Calculated properties

formula & symmetry & system & functional & result & experiment \\
\hline
SrZn2 & Imma & - & DFT (PBEsol) & net moment 0.00 μB/atom & - \\
ordered Hg$_{0.5}$Zn$_{0.5}$Cl$_{2}$ & I-4 & - & the Wannier-Mott model (on r2SCAN's masses and permittivity) & binding energy of the exciton by the Wannier-Mott model 0.429 eV; radius of the exciton by the Wannier-Mott model 5.1 Å & - \\
B3 AlSb & - & - & GW (G0W0 from r2SCAN) & theoretical band gap 2.03 eV & band gap 1.62 eV (cubic, 298 K) \\
AuPbBi & P4/nmm & - & r2SCAN meta-GGA & phonon-limited resistivity at 300 K along the best direction in r2SCAN 20.54 μΩ cm; ratio of the highest to the lowest resistivity by direction in r2SCAN 1.3; phonon-limited resistivity at 77 K by Ziman's formula in r2SCAN 5.29 μΩ cm; rise of the phonon-limited resistivity with temperature at 300 K in r2SCAN 0.337 % per K; Drude lifetime of the electrons at 300 K in r2SCAN 6.0 fs; plasma energy in r2SCAN 6.07 eV & - \\
GaAl$_{2}$ & P-6m2 & - & r2SCAN meta-GGA & density 4.20 g/cm³; cohesive energy 3.27 eV/atom; states at Fermi level 0.362 per eV per atom & - \\
NaSrCu$_{2}$P$_{2}$ & P-6m2 & - & r2SCAN meta-GGA & energy of formation -0.65 eV/atom & - \\
MgZrNi$_{2}$Bi$_{2}$ & Pmn2$_{1}$ & - & r2SCAN+rVV10 & net moment 0.00 μB/atom & - \\
CaZnSn & P6$_{3}$mc & - & phonons alone in r2SCAN, at 300 K & mean free path of electrons at 300 K in r2SCAN 34.0 nm & - \\
CoTeSeCl2 & Cm & - & r2SCAN+rVV10 & volume 23.1 Å³/atom & - \\
ordered K$_{0.5}$Li$_{0.5}$ZnBi & P-3m1 & temperature: 300, doping: 20 & a constant relaxation time in r2SCAN with spin-orbit coupling & Seebeck coefficient with 10²⁰ electrons per cm³ at 300 K from the bands alone -54 μV/K; Seebeck coefficient with 10²⁰ holes per cm³ at 300 K from the bands alone 136 μV/K & - \\
CsHg$_{2}$ScCl$_{6}$ & C2/m & - & r2SCAN+rVV10 & energy above competing phases 54 meV/atom & - \\
RaSrNH & R-3m & - & r2SCAN+rVV10 & change of the mean refractive index with pressure 26.74 10⁻³ per GPa; largest stress-optic coefficient 35.25 per TPa; largest acousto-optic figure of merit for longitudinal sound 73.3 10⁻¹⁵ s³/kg; largest Brillouin figure n⁷p²/ρv 1048.4 10⁻⁹ m² s/kg & - \\
Cs$_{3}$AsO$_{4}$ & I-43m & - & r2SCAN meta-GGA & density 4.54 g/cm³; cohesive energy 3.77 eV/atom & - \\
Cs2TeSeS & P21, monoclinic & - & at 0 K, r2SCAN+rVV10 & largest clamped Pockels coefficient r 35.78 pm/V; largest clamped n³r 495.8 pm/V; clamped n³r over the permittivity along the field in the best direction 55.55 pm/V & - \\
RbLiO & Pnma & - & r2SCAN meta-GGA & energy of formation -1.52 eV/atom & - \\
BaNb$_{2}$Si$_{3}$O$_{12}$ & P2$_{1}$3 & - & a learned potential, harmonic, on a structure that the potential relaxed and DFT didn't & lowest optical phonon at Γ (negative if imaginary) by a learned potential -4 cm⁻¹; highest phonon at Γ without the LO shift by a learned potential 1169 cm⁻¹; lowest phonon among the waves that double the cell (negative if imaginary) by a learned potential -28 cm⁻¹; most imaginary phonon (negative, or 0 if there is none) by a learned potential -28 cm⁻¹; top of the phonon spectrum by a learned potential 1172 cm⁻¹ & - \\
Si & Ia-3 & - & r2SCAN meta-GGA & volume 18.3 Å³/atom & volume 18.26 Å³/atom (diffraction) \\
Na5CaSnSb & R3m & - & r2SCAN+rVV10 & energy of formation -0.48 eV/atom & - \\
CuSi4P3 & Amm2 & - & r2SCAN meta-GGA & volume 18.4 Å³/atom & - \\
RbSbSiO$_{5}$ & Pna2$_{1}$ & - & r2SCAN meta-GGA & theoretical band gap 3.82 eV & - \\
Cs$_{2}$Pd$_{3}$S$_{4}$ & Fmmm & - & an independent-particle absorption spectrum (r2SCAN+rVV10, shifted to HSE06's gap) & birefringence at 589 nm 0.090; refractive index at 589 nm 2.79; theoretical height of the onset of absorption above the band gap 0.14 eV & - \\
Na2Ta2O5F2 & Ima2 & - & HSE06 hybrid DFT & theoretical least direct gap 4.99 eV; theoretical band gap with spin-orbit coupling 4.72 eV & - \\
SrTiCl$_{6}$ & P1 & - & r2SCAN+rVV10 with independent particles and HSE06's gap & electronic permittivity by independent particles 3.80; Abbe number 12.0; spread of the onset of absorption between polarisations 0.08 eV; limiting solar efficiency of a film 500 nm thick 1.4 %; absorption coefficient at 589 nm 0.00 per μm & - \\
CsTaO$_{3}$ & Pmma & - & r2SCAN, of the electrons alone, at long wavelengths & refractive index 1.867; birefringence 0.153 & - \\